Computed values

At the HSE12 level, Al2 Pd1 [Fm-3m, cubic] (+6.75% shear strain between [110] and [001]) shows a mean density of states in a window of roughly ±0.2 eV centred on EF of 0.309 states/eV per atom, an average vF of 12.89 10⁵ m/s, a strain energy per atom of 11.27 meV atom⁻¹ and a shearing stress (τ) of 3.076 GPa.

According to DFT-PBEsol, YAlF6 [Fm-3m] has a V/N of 15.7 Å³ per atom.

At the DFT-r2SCAN level, HfTa2N [P4/nmm] shows a mean density of states in a window of roughly ±0.2 eV centred on EF of 0.612 states/eV per atom.

According to DFT-PBEsol, Na1 O1 [Immm, orthorhombic] has a calculated direct gap Eg,dir of 2.145 eV.

At the DFT-r2SCAN level, H6 Na3 V1 [R-3, rhombohedral] (remark: doubtful: the run may have ended in a false, metastable or unconverged electronic or spin state) shows a calculated energy band gap of 0.00 eV.

At the r2SCAN+rVV10 level, gamma-GeSe [P63mc] shows a V/N of 23.7 Å³ per atom. As measured, GeSe (Pnma) has a volume of 22.91 Å³/atom (diffraction).

According to r2SCAN+D3(BJ), In1 Sb1 Se1 Te2 [C2/m, monoclinic] (on the lattice of BiSbSeTe2) has a lowest ω_opt(Γ) (< 0 if imaginary) of 36.26 cm⁻¹.

At the HSE06+D3(BJ) level, In2HfN2 [R-3m] (remark: doubtful: the gap is so narrow that the bands may be inverted) shows an average electron effective mass of 0.27 m_0.

According to DFT-PBEsol, Cu1 Ir1 S2 [R-3m, rhombohedral] (remark: without LO-TO splitting) has a highest optical phonon frequency at Γ of 450 cm⁻¹.

At the PET-OMat-S (machine-learned potential) level, Ge2 O8 Ta1 Y1 [I-4m2, tetragonal] (remark: without LO-TO splitting) shows a highest optical phonon frequency at Γ of 854 cm⁻¹.

According to DFT-PBEsol, As1 In3 P2 [C222, orthorhombic] has a S-wave velocity of the polycrystalline material of 2.444 km/s and a Debye temperature (elastic) of 273.1 K.

According to DFT-PBEsol, I2 O2 Sr2 Zn1 [C2/m, monoclinic] has an average electron effective mass of 0.31 m_0.

According to DFT-r2SCAN, Ga3 Mg2 Ru1 [R-3m, rhombohedral] (remark: without LO-TO splitting) has a highest optical phonon frequency at Γ of 314 cm⁻¹.

At the DD-r2SCANH level, Ag1 In1 Te2 [I-42m, tetragonal] (+1% biaxial strain in the (110) plane, other dimensions held) shows a calculated direct gap Eg,dir of 1.928 eV. Measurements on unstrained Ag1 In1 Te2 (I-42d) find a smallest direct gap of 1.12 eV (300 K, absorption).

According to DFT-PBEsol, LaIrSi [P4/nmm] has a C44 of 32.94 GPa, a ν (Hill average) of 0.236, a longitudinal wave velocity of the polycrystalline aggregate of 3.854 km/s, a S-wave velocity of the polycrystalline material of 2.264 km/s and a Debye temperature (elastic) of 272.5 K. In the lab, LaIrSi (P213) shows a Debye temperature of 205 K (polycrystal, calorimetric, T^3 term of the low-temperature heat capacity).

At the DFT-r2SCAN level, CsCoSe2 [C2/m] shows a calculated energy band gap of 0.98 eV.

According to DFT-r2SCAN, L21 YAu2In has a crystallographic density Dx of 11.82 g/cm3, a mean nearest-neighbour distance of 3.010 angstrom, a unit-cell parameter a of 6.951 angstrom and an average distance from the Y site to its 8 nearest neighbors of 3.010 angstrom. When YAu2In (Fm-3m) is measured, a = 6.905 Å (diffraction).

According to rev-vdW-DF2, Mo5RuPtAl [Pmm2] has a mean density of states in a window of roughly ±0.2 eV centred on EF of 0.626 states/eV per atom.

According to DFT-HSE06, Au5 Sr1 [P6/mmm, hexagonal] (on the lattice of SrPt5) (remark: without LO-TO splitting) has a highest optical phonon frequency at Γ of 234 cm⁻¹.

According to DFT-HSE06, N2 O1 Ti2 [I4/mmm, tetragonal] (on the lattice of Zr2N2O) has a calculated energy band gap of 1.86 eV.

At the MACE-MPA-0 (machine-learned potential) level, Cd1 Na2 S2 Se2 Sn1 [C2, monoclinic] shows a compression modulus of 27 GPa.

According to PET-OMat-S (machine-learned potential), Mg2 S1 Se1 [P4/nmm, tetragonal] (4 + 4 superlattice) has a κl,avg (300 K) of 5.196 W/m·K, a lattice thermal conductivity perpendicular to the c axis at 300 K of 5.478 W/m·K, a lattice thermal conductivity parallel to c (300 K) of 4.633 W/m·K and a κl,avg (300 K, no isotope scattering) of 5.298 W/m·K.

According to DFT-r2SCAN, Al3 Rh2 Ta1 [P4/mmm, tetragonal] has a unit-cell parameter a of 2.940 angstrom, a unit cell dimension c of 9.931 angstrom, a crystallographic density Dx of 9.050 g/cm3, a mean nearest-neighbour distance of 2.612 angstrom and an average distance from Ta to its 12 nearest neighbors of 2.881 angstrom.

At the PET-OMat-S (machine-learned potential) level, As2 Ca2 K1 Rb1 [P4mm, tetragonal] shows a compression modulus of 21 GPa.